Computed values

compound & symmetry & system & experiment & theory & remark & result \\
\hline
LaCuIn & No. 194 & - & - & HSE & - & lowest optical phonon frequency at Γ (imaginary shown as negative) 52.63 1/cm \\
MnFeZn₄ & No. 123 & - & - & vdW-DF & - & electronic DOS in a window of about ±0.2 eV centered on the Fermi energy 0.546 states/eV per atom; degree of spin polarisation around EF -29.02 %; max. atomic spin moment ms 3.084 μ_B \\
CaMg₃Sb₂N₆ & No. 1 & - & - & GGA-PBEsol & - & static relative permittivity 10 \\
V2CN & Amm2 & - & - & vdW-DF-cx & - & average volume per atom 9 Å³ per atom \\
PtTiCuAl & No. 131 & - & - & optB88-vdW & - & electronic DOS in a window of about ±0.2 eV centered on the Fermi energy 0.562 states/eV per atom; degree of spin polarisation around EF 36.64 %; max. atomic spin moment ms 0.527 μ_B \\
Ca₂PtZn & No. 38 & - & - & PET-OMAD-S (machine-learned potential) & - & shear modulus (VRH average) 22.47 GPa; Young's modulus E in the Hill approximation 58.38 GPa; Voigt-Reuss-Hill Poisson ratio ν_VRH 0.299; polycrystalline longitudinal elastic wave velocity vl 3.613 km s⁻¹; polycrystalline shear wave velocity 1.935 km s⁻¹; Debye temperature from elastic wave velocities 224.4 K \\
TiV₃C₂P₂ & No. 156 & - & - & HSE & - & electronic DOS in a window of about ±0.2 eV centered on the Fermi energy 0.276 states/eV per atom; shear modulus (VRH average) 170.4 GPa; Young's modulus E in the Hill approximation 414.5 GPa; elastic stiffness constant C11 411.6 GPa; elastic stiffness constant C12 122.7 GPa; elastic stiffness constant C13 171.1 GPa \\
Ga₂Te₅ & No. 87 & ε_[001] = +1.2%, uniaxial & - & GGA-PBEsol & doubtful & static relative permittivity 25 \\
Cd₃HgSSe₃ & No. 6 & - & - & GGA-PBEsol & - & shear modulus (VRH average) 15.10 GPa; Young's modulus E in the Hill approximation 41.41 GPa; largest normal-mode wavenumber at the simulation cell's Brillouin-zone center 264.0 1/cm; Cd₄SSe₃–Hg₄SSe₃ mixing energy (Pm endmembers as reference) 7.004 meV/atom; Voigt-Reuss-Hill Poisson ratio ν_VRH 0.371; polycrystalline longitudinal elastic wave velocity vl 3.473 km s⁻¹ \\
Sr2MnSnO6 & I4/m & +1.2% biaxial strain in the (001) plane & - & DD-r²SCANH & - & max. atomic spin moment ms 2.881 μ_B \\
SrCaNb2B8 & Immm & - & - & HSE & - & electronic DOS in a window of about ±0.4 eV centered on the Fermi energy 0.240 states/eV per atom \\
Y2Rh3Ge & R-3m & - & - & OFR2 & - & electronic DOS in a window of about ±0.2 eV centered on the Fermi energy 0.549 states/eV per atom \\
MoRh₂ & No. 63 & - & - & GGA-PBEsol & - & polycrystalline longitudinal elastic wave velocity vl 6.512 km s⁻¹; polycrystalline shear wave velocity 3.595 km s⁻¹; Debye temperature from elastic wave velocities 495.1 K \\
PoCl & No. 12 & biaxially strained by +0.75% in the (001) plane & - & r²SCAN+D3(BJ) & - & E(ε) − E(0) 0.659 meV/atom; average of the two in-plane principal stresses (tension taken as positive) 0.443 GPa \\
Nb₂MoRu & No. 123 & - & - & r²SCAN & - & electronic DOS in a window of about ±0.2 eV centered on the Fermi energy 0.374 states/eV per atom; mean Fermi speed 6.308 10⁵ m/s; shear modulus (VRH average) 106.3 GPa; Young's modulus E in the Hill approximation 278.0 GPa; elastic stiffness constant C11 372.0 GPa; elastic stiffness constant C12 207.2 GPa \\
Ti4AlSb & P-1 & - & - & GGA-PBEsol & - & electronic DOS in a window of about ±0.4 eV centered on the Fermi energy 0.904 states/eV per atom \\
layered perovskite Sr₂VO₄ & - & - & - & TM & - & E_form -2.9 eV per atom \\
MgLaNi2P2 & P-3m1 & - & - & HSEsol & without LO-TO splitting & highest Γ-point phonon frequency 334 1/cm \\
TlGa3O4Cl4 & Fmm2 & - & - & r²SCAN+D3(BJ) & - & Ga–neighbour distance averaged over the 6 closest atoms 2.138 Å \\
Au3Ag2 & C2/m & -2.4% biaxial strain in the (001) plane & - & r²SCAN+rVV10 & doubtful & E(ε) − E(0) 7.406 meV/atom \\
Lu₂MoO₆ & No. 121 & - & - & HSE06+BSE & doubtful & exciton binding energy (lowest direct state) 1.572 eV; first bright exciton energy EX 4.292 eV; refractive index at λ = 589 nm from the Bethe–Salpeter equation 2.054 \\
TaNbMo₄ & No. 164 & - & - & GGA-PBEsol & - & elastic stiffness constant C33 342.8 GPa; elastic stiffness constant C44 118.8 GPa; Voigt-Reuss-Hill Poisson ratio ν_VRH 0.320; polycrystalline longitudinal elastic wave velocity vl 5.841 km s⁻¹; polycrystalline shear wave velocity 3.003 km s⁻¹; Debye temperature from elastic wave velocities 397.6 K \\
Si3Ge & C2/m & - & - & HSE & - & computed E_gap 0.8 eV \\
Cs₄RbCuO₂S & No. 123 & - & - & MACE-MPA-0 (machine-learned potential) & - & K0 22 GPa \\
BaSrAgAuO₄ & No. 2 & - & - & r²SCAN & - & electron effective mass 0.45 m_0 \\
rutile VO₂ & - & biaxially strained by +1.5% in the (110) plane & unstrained VO2 (P42/mnm): volume = 9.77 Å³/atom (diffraction) & HSE & - & average volume per atom 10 Å³ per atom \\
Ti₃HfC₂N₂ & No. 65 & - & - & MACE-MPA-0 (machine-learned potential) & - & average volume per atom 10 Å³ per atom \\
cubic Cs₂NaFeCl₆ & - & shear strain of +0.75% between the [001] and [110] directions & - & GGA-PBEsol & - & magnetic moment per atom 0.5 μB per atom \\
hcp Ni & No. 194 & - & Ni (phase not stated): band gap = 0 eV (a metal, no gap) & MGGAC & - & computed E_gap 0.0 eV \\
RbScO2 & P63/mmc & -2% uniaxial strain along [1-100] & - & r²SCAN & - & lowest optical phonon frequency at Γ (imaginary shown as negative) 69.93 1/cm; average ε∞ 3.770; static refractive index n(0) averaged over directions 1.942 \\
Hg₂Cd₄S₃Se₃ & No. 156 & - & - & r²SCAN+D4 & - & mh* (harmonic average over directions) 0.164 m_0 \\
SnZr₂S₃Se₃ & No. 156 & - & - & HSEsol & - & computed E_gap 1.2 eV \\